TPSS gives TiTaC (space group P3m1) (on the lattice of TaVC) an average DOS within approximately ±0.2 eV of the Fermi level of 0.820 states/eV per atom and an avg. Fermi velocity vF of 3.129 10⁵ m/s.
DFT (PBEsol) gives Ga2Li3 (space group R-3m) (+3.6% shear strain between [0001] and [11-20]) an electron-phonon resistivity at 300 K of 11.7 micro-ohm cm.
DFT (PBE) gives NbTaC2 (space group P-3m1) an in-plane ρλ product of 13.50 10⁻¹⁶ Ω m² and a ρ × λ parallel to the c axis of 8.633 10⁻¹⁶ Ω m².
PET-OMAD-S (machine-learned potential) predicts that Al2CuIr (space group P4/mmm) (remark: without LO-TO splitting) has a top zone-centre optical mode of 392 1/cm.
DFT (PBEsol) gives delta-Ni2Al3 (space group P-3m1) an e-ph resistivity at 300 K (I ∥ ab) of 4.674 micro-ohm cm, a phonon-limited resistivity along the c axis at 300 K of 6.630 micro-ohm cm, an electron-phonon coupling strength λ of 0.137 and an electron mean free path at 300 K of 28.66 nm.
SCAN gives Sn3SiO8 (space group Immm) an electron effective mass of 0.25 mₑ.
DFT (PBEsol) gives ZnAlLi2 (space group Pmma) (2 + 2 superlattice) an average distance between Zn and its 8 nearest neighbours of 2.640 Å.
AM05 gives PdTe (space group P63/mmc) (on the lattice of ScTe) (remark: doubtful) an avg. Fermi velocity vF of 4.489 10⁵ m/s.
DFT (PBEsol) gives CaF2-type NiSi2 (+4.5% shear strain between [001] and [110]) a lowest zone-center optical phonon frequency (negative if imaginary) of 290.4 1/cm, an electron-phonon coupling strength λ of 0.291 and an electron mean free path at 300 K of 12.89 nm.
Experiment gives ZnSe (F-43m) a hole mass of 0.6 m_e (zincblende, 300 K). DFT (PBE) predicts that ZnSe has an orientationally averaged effective hole mass (harmonic average) of 0.217 mₑ.
DFT (r2SCAN) gives Zn2SSe (space group P-6m2) a formation energy per atom of -0.56 eV per atom.
Experiment gives HfH2 (I4/mmm) a formation enthalpy of -133 kJ/mol, or -0.459 eV/atom (298 K). DFT (r2SCAN) gives ε-HfH2 (space group I4/mmm) a formation energy per atom of -0.54 eV per atom.
GFN1-xTB (tight binding) gives InP (-0.75% biaxial strain in the (001) plane) an elastic strain energy of 0.721 meV/atom and a mean in-plane normal stress in the tension-positive convention of -0.584 GPa.
DFT (r2SCAN) predicts that rock-salt ScAs has an electron-phonon coupling strength λ of 0.099 and an electron mean free path at 300 K of 31.22 nm.
DFT (PBEsol) predicts that AlGaP2 (space group P-4m2) has an atomic volume of 20.3 Å^3/atom.
MACE-MPA-0 (machine-learned potential) gives AlCuCoNb (space group P4mm) a lowest zone-center optical phonon frequency (negative if imaginary) of 111.2 1/cm.
WC predicts that zinc-blende BeS (space group F-43m) (at 9 GPa) has an electron effective mass of 0.34 mₑ.
MACE-MPA-0 (machine-learned potential) gives Al2RhRu (space group P4/mmm) a VRH shear modulus G of 134.1 GPa, a VRH Young's modulus of 329.9 GPa, a C11 of 380.4 GPa, a C12 of 124.6 GPa, a C13 of 113.1 GPa and a C33 of 372.5 GPa.
r2SCAN+SOC gives B2 AlRh an average DOS within approximately ±0.2 eV of the Fermi level of 0.263 states/eV per atom and an avg. Fermi velocity vF of 5.846 10⁵ m/s.
DFT (PBEsol) predicts that Al2GaN3 (space group I4/mmm) (+2% uniaxial strain along [100]) has an elastic strain energy of 4.835 meV/atom and a uniaxial stress (tension positive) of 9.055 GPa.
DFT (PBEsol) predicts that CuPt3 (space group Pm-3m) (on the lattice of Au3Cu) has an average nearest-neighbor distance of 2.811 Å and a mean bond length between the Pt site and its 12 nearest neighbours of 2.811 Å.
In experiments on ZnS (P63mc), the hole mass is 1.4 m_e (along c, top), the shear modulus is 33.3 GPa (single crystal), the Young's modulus is 87.3 GPa (single crystal), the C11 is 131.2 GPa and the C12 is 66.3 GPa. DFT (PBEsol) predicts that 2H-ZnS has an orientationally averaged effective hole mass (harmonic average) of 0.426 mₑ, a VRH shear modulus G of 33.88 GPa, a VRH Young's modulus of 88.96 GPa, a C11 of 126.9 GPa and a C12 of 60.68 GPa.
DFT (PBEsol) predicts that AuCu3-type ScIn3 (space group Pm-3m) has a VRH shear modulus G of 27.12 GPa, a VRH Young's modulus of 71.52 GPa, a C11 of 103.5 GPa, a C12 of 46.94 GPa, a C44 of 26.37 GPa and a VRH Poisson's ratio of 0.319.
DFT (PBEsol) predicts that W2RhTa (space group P4/mmm) (remark: without LO-TO splitting) has a top zone-centre optical mode of 221 1/cm.